crystal  symmetry  case  functional  remark  largest spin moment on one atom [μB]  measured
KCr5Se8  C2/m  neutral Vac_Cr defect (site 3 of 3), 28-atom cell  M06-SX  doubtful: a reported test of magnetic order or of stability may not show what is said of it  3.365  -
LiSr2RuO6  I4/m  (100) surface, 5.4 Å film  r2SCAN  -  0.942  -
SrHI  -  Se_I defect in a sheet, 1 in 8  PBEsol  doubtful: two programs disagree under PBEsol  0.515  -
GdSiO  C2/m  -  PBEsol  -  6.800  -
Ba2LaTaO6  R-3  Na substituting for Ta, 1 in 4  r²SCAN+rVV10  -  0.437  -
SrFeO6I  P312  -  BEEF-vdW  not the ground state  3.985  -
TaVMo2S6Se2  Pm  -  HSE06+D3(BJ)  -  1.529  -
scheelite GdNbO4  -  -  HISS  -  6.944  -
CuSiO3  Pmma  -  PBEsol  not the ground state  0.686  -
CuTa2O6  P-1  -  HSEsol  not the ground state  0.771  -
KMoPO5Cl  P4/nmm  (100) surface, 6.4 Å film  rMS-RPBEl  -  0.866  -
(100)-oriented CuNb2O6 surface  P-1  14.6 Å film  r²SCAN+D3(BJ)  not the ground state  0.692  -
HCoOCl  P63mc  -  r²SCAN+rVV10  -  2.631  -
(11-20)-oriented hexagonal perovskite RbCoCl3 surface  -  6.9 Å film  HISS  -  2.740  -
Mn8Co3NiAl4  P-43m  -  HSE06  doubtful  3.789  -
CoAg2Cu  Pmm2  -  r²SCAN+rVV10  doubtful: the run may have ended in a false, metastable or unconverged electronic or spin state  2.065  -
Na2NiCrF7  Imma  -  r2SCAN  -  2.410  -
LiLa2FeO6  R-3  -  TPSS  not the ground state  2.307  -
(110)-oriented FeCr2Se4 surface  C2/m  13.6 Å film  HSE06  -  3.368  -
Mn2CuAs2O8  P-1  -  r2SCAN  -  4.303  -
LiCaN  P42/mmc  neutral Vac_Ca defect, 24-atom cell  r2SCAN  -  0.353  -
(11-20)-oriented Tl2MnSnCl6 surface  R-3  11.1 Å film  HISS  not the ground state  4.566  -
Cs4RhO4  C2/m  -  HSE06  -  1.534  -
delafossite CuAlO2  R-3m  Ta_Cu defect, 11.1% Ta  r2SCAN  doubtful  0.580  -
Ca2CrTaO6  C2/m  -  PBEsol  not the ground state  2.398  -
Li2CuO2  C2/m  -  optPBE-vdW  -  0.546  Li2CuO2 (orthorhombic Immm): ordered moment 0.963 μB (single crystal, for Cu, 2 K, single-crystal neutron diffraction)
UCoAs2  P4/nmm  -  PBEsol  -  1.054  -
Tb2O3  P-3m1  (0001) surface, 5.8 Å film  PBEsol+U  -  5.883  -
BaVAs2O8  C2/m  (100) surface, 4.1 Å film  HSE06  -  0.579  -
(001)-oriented orthorhombic YNiO3 perovskite surface  -  5.1 Å film  LDA  -  0.653  -
YbMnSb2  P4/nmm  -  TPSS  4f moments left out  3.585  YbMnSb2 (orthorhombic Pnma): ordered moment 3.17 μB (single crystal, for Mn, single-crystal neutron diffraction)
(11-20)-oriented TlNiGaF6 surface  P312  5.2 Å film  HSE06  -  1.760  -